{"compound": "PbHf2O5", "space_group": "Amm2", "method": "PBE", "volume per atom [Å³/atom]": 14.5}
{"compound": "Tm5CuTl2", "space_group": "I4/mcm", "method": "r²SCAN", "volume per atom [Å³/atom]": 25.6}
{"compound": "GdSc2B6", "space_group": "P6/mmm", "method": "r²SCAN", "volume per atom [Å³/atom]": 10.8}
{"compound": "ZrGeSi", "space_group": "Fdd2", "system": "no spin", "method": "r²SCAN", "volume per atom [Å³/atom]": 17.3}
{"compound": "strontium tungstate", "space_group": "P6422", "method": "PBE", "volume per atom [Å³/atom]": 21.0}
{"compound": "Sr2AuH6", "space_group": "I4/mmm", "method": "PBEsol", "volume per atom [Å³/atom]": 11.7}
{"compound": "TaReOs", "space_group": "Ama2", "method": "PBE", "volume per atom [Å³/atom]": 15.9}
{"compound": "Li3Sc3Pt2Sn3", "space_group": "P3m1", "method": "r²SCAN", "volume per atom [Å³/atom]": 18.1}
{"compound": "BaMnPF", "space_group": "P4/nmm", "experiment": "volume = 20.75 Å³/atom (293 K, diffraction)", "method": "r2SCAN+rVV10", "volume per atom [Å³/atom]": 20.3}
{"compound": "Fe3TiO6", "space_group": "R3", "method": "r²SCAN", "volume per atom [Å³/atom]": 10.1}
{"compound": "NiCoMnO4", "space_group": "Imma", "method": "r2SCAN+U", "volume per atom [Å³/atom]": 10.2}
{"compound": "zirconia", "space_group": "C2/m", "experiment": "ZrO2 (P21/c): volume = 11.72 Å³/atom (diffraction)", "method": "PBEsol", "volume per atom [Å³/atom]": 14.7}
{"compound": "BeV2O6", "space_group": "P-1", "method": "r²SCAN", "volume per atom [Å³/atom]": 21.5}
{"compound": "full-Heusler Ni2MnAl", "method": "r²SCAN", "volume per atom [Å³/atom]": 11.9}
{"compound": "NiThO3", "space_group": "Pm-3m", "method": "r2SCAN+U+rVV10", "volume per atom [Å³/atom]": 11.2}
{"compound": "TiFeGe", "space_group": "Pnma", "system": "nonmagnetic calculation", "method": "r²SCAN", "volume per atom [Å³/atom]": 13.7}
{"compound": "Cs3FeF5", "space_group": "C2/m", "method": "r2SCAN+U", "volume per atom [Å³/atom]": 22.2}
{"compound": "Mn2NiAs", "space_group": "Cmcm", "method": "r²SCAN", "volume per atom [Å³/atom]": 14.4}
{"compound": "MgIr3", "space_group": "Pm-3m", "method": "r²SCAN", "volume per atom [Å³/atom]": 14.5}
{"compound": "FeNbV2O8", "space_group": "Immm", "method": "r2SCAN+U", "volume per atom [Å³/atom]": 10.5}
{"compound": "Rb3Mn5O12", "space_group": "P-1", "method": "r²SCAN", "volume per atom [Å³/atom]": 13.9}
{"compound": "MnV4N5", "space_group": "Cmcm", "method": "r²SCAN", "volume per atom [Å³/atom]": 8.6}
{"compound": "CoBr2·2H2O", "space_group": "C2/m", "method": "r2SCAN+rVV10", "volume per atom [Å³/atom]": 13.3}
{"compound": "Ni3Zn", "space_group": "I4/mmm", "method": "r²SCAN", "volume per atom [Å³/atom]": 11.0}
{"compound": "Na2NiO2", "space_group": "Cmc21", "experiment": "volume = 11.84 Å³/atom (diffraction)", "method": "PBE", "volume per atom [Å³/atom]": 12.2}
{"compound": "cubic K3Sb", "space_group": "Fm-3m", "experiment": "volume = 38.29 Å³/atom (diffraction)", "method": "PBE", "volume per atom [Å³/atom]": 39.1}
{"compound": "AgBa2O4", "space_group": "I4/mmm", "method": "r²SCAN", "volume per atom [Å³/atom]": 16.1}
{"compound": "ThMg2", "space_group": "P6/mmm", "experiment": "ThMg2 (Fd-3m): volume = 26.23 Å³/atom (diffraction)", "method": "r²SCAN", "volume per atom [Å³/atom]": 26.7}
{"compound": "Ba2Cu3O4Br2", "space_group": "I4/mmm", "experiment": "volume = 20.31 Å³/atom (diffraction)", "method": "rev-vdW-DF2", "volume per atom [Å³/atom]": 20.6}
{"compound": "KMnAlAs2", "space_group": "I-4m2", "method": "r²SCAN", "volume per atom [Å³/atom]": 23.9}
{"compound": "TlMo3S3", "space_group": "P63/m", "method": "HSE06", "volume per atom [Å³/atom]": 21.6}
{"compound": "Sc2GaAl", "space_group": "Amm2", "method": "r²SCAN", "volume per atom [Å³/atom]": 19.8}